AlIrBe₄ (space group F4̄3m); MS0; electron effective mass: 0.23 m₀
In₆P₅As (space group C222); r²SCAN (remark: without LO-TO splitting); maximum zone-center phonon frequency (no LO-TO splitting): 332 1/cm
Ba₄N₂HCl (space group R3̄m); vdW-DF3-opt2; calculated lowest direct bandgap: 1.052 eV
Al₂Ga₃In₃Sb₈ (space group R3m); PBEsol; C44: 22.47 GPa; ν_VRH: 0.280; Vickers hardness (empirical model): 3.725 GPa; longitudinal sound velocity vl (polycrystalline): 3.900 km/s; vt (polycrystal): 2.157 km/s; Debye temperature (elastic): 227.9 K
Ba2Mn4PbGe3 (space group Amm2); PBEsol; density of electronic states g(E) within roughly 0.2 eV on either side of the Fermi level: 0.536 states/eV per atom; spin polarization near EF: -19.10 %; highest spin magnetic moment among all atomic sites: 2.194 μ_B
Y2CuGa (space group Fm-3m); r²SCAN; ΔHf: -0.48 eV per atom
InKS₂ (space group R3̄m); LDA; atomic volume: 22.5 A^3/atom; vs experimental value: InKS2 (C2/c): volume = 27.91 Å³/atom (diffraction)
MoZrN (space group Pmn2₁); r²SCAN; total EPC strength λ: 0.577; electron mean free path at 300 K: 3.584 nm
Pt₂Co (space group Immm), cell parameters taken from RhPt₂; optB86b-vdW; magnetic moment: 0.88 μB/atom
HfZr₂C₂N (space group P3̄m1), cell parameters taken from Zr₂NbC₂N; vdW-DF-cx; calculated energy gap: 0.00 eV
TiRu2Ni (space group P4/mmm); PBEsol; density of electronic states g(E) within roughly 0.2 eV on either side of the Fermi level: 0.969 states/eV per atom; average vF: 3.995 10⁵ m/s; VRH shear modulus G: 115.1 GPa; Hill Young's modulus EH: 300.3 GPa; C11: 371.5 GPa; C12: 187.4 GPa
Ga₅InN₆ (space group P3m1); MACE-MPA-0+D3(BJ) (machine-learned potential); atomic volume: 12.1 A^3/atom
InAsO₃ (space group R3m); PBEsol; atomic volume: 15.6 A^3/atom
RbIrSe2 (space group P-3m1); DSH; calculated energy gap: 2.32 eV
PbGe (space group Imm2); r²SCAN; atomic volume: 31.8 A^3/atom
ordered Ge₀.₅Si₄.₅C (space group Pmm2), uniaxially strained by +2.4% along [100], zero transverse strain; r²SCAN; density of electronic states g(E) within roughly 0.4 eV on either side of the Fermi level: 0.039 states/eV per atom; strain-induced change in total energy: 6.411 meV per atom; uniaxial stress (tension positive): 5.146 GPa
alpha-Ga₄GeO₈; r²SCAN+D3(BJ)-ATM (remark: doubtful: it includes the strain energy of another functional's geometry); ΔHf: -2.05 eV per atom
NbHfN₂ (space group P6₃/mmc); PBEsol; VRH shear modulus G: 142.9 GPa; Hill Young's modulus EH: 370.7 GPa; C11: 495.4 GPa; C12: 189.6 GPa; C13: 212.6 GPa; C33: 526.2 GPa
BaCa₂Te₃ (space group P3̄m1), cell parameters taken from Ca₂PbTe₃; DD-r²SCANH; calculated energy gap: 2.29 eV
SnGeSSe (space group R3m); SCAN+rVV10; atomic volume: 23.9 A^3/atom
Al₂In₂NP₃ (space group C2); r²SCAN; atomic volume: 19.8 A^3/atom
Nb₃LiNa₂O₆ (space group Cm); r²SCAN; static dielectric constant ε0: 13.3
Nb₂NaLiSe₆ (space group Pmm2); r²SCAN; atomic volume: 29.7 A^3/atom
fergusonite lutetium orthoniobate (space group C2/c); HSE06; lowest optical-branch frequency at the BZ center (negative for an imaginary mode): 111.4 1/cm
SnGe₃Si₈ (space group P3m1); r²SCAN; unit cell dimension a: 3.949 Å; length of lattice vector c: 19.41 Å; theoretical density: 3.556 g/cm^3; mean nearest-neighbour (NN) spacing: 2.394 Å
silver(I) hexafluoroantimonate (AgSbF₆) (space group R3̄), at a pressure of 6 GPa; PBEsol; unit cell dimension a: 5.051 Å; length of lattice vector c: 14.31 Å; theoretical density: 5.415 g/cm^3; mean nearest-neighbour (NN) spacing: 1.958 Å; distance from fluorine to the closest atom in its first coordination shell: 1.900 Å; maximum first-shell bond length around fluorine: 1.900 Å; vs experimental value: AgSbF6 (KSbF6 type, cubic, Ia-3) at ambient pressure: density = 4.75 g/cm³ (pycnometry)
Ga6PAs4Sb (space group P3m1); HSE06; atomic volume: 23.4 A^3/atom
ordered Sc₀.₆₂₅Al₀.₃₇₅N (space group P4mm); LDA (remark: doubtful: it includes the strain energy of another functional's geometry); ΔHf: -2.02 eV per atom
HfS (space group I41md); PET-OMat-S (machine-learned potential); atomic volume: 17.2 A^3/atom
GeSi₂ (space group P3̄m1), under biaxial strain of +1% in the (0001) plane; r²SCAN; strain-induced change in total energy: 2.683 meV per atom; mean biaxial stress (tension positive): 2.109 GPa
VGeSi (space group I4mm); PBEsol; C13: 85.66 GPa; C33: 343.9 GPa; C44: 178.3 GPa; ν_VRH: 0.192; longitudinal sound velocity vl (polycrystalline): 7.298 km/s; vt (polycrystal): 4.504 km/s
β-gallium mononitride, under biaxial strain of -3% in the (110) plane; GFN1-xTB (tight binding); strain-induced change in total energy: 15.28 meV per atom; mean biaxial stress (tension positive): -6.535 GPa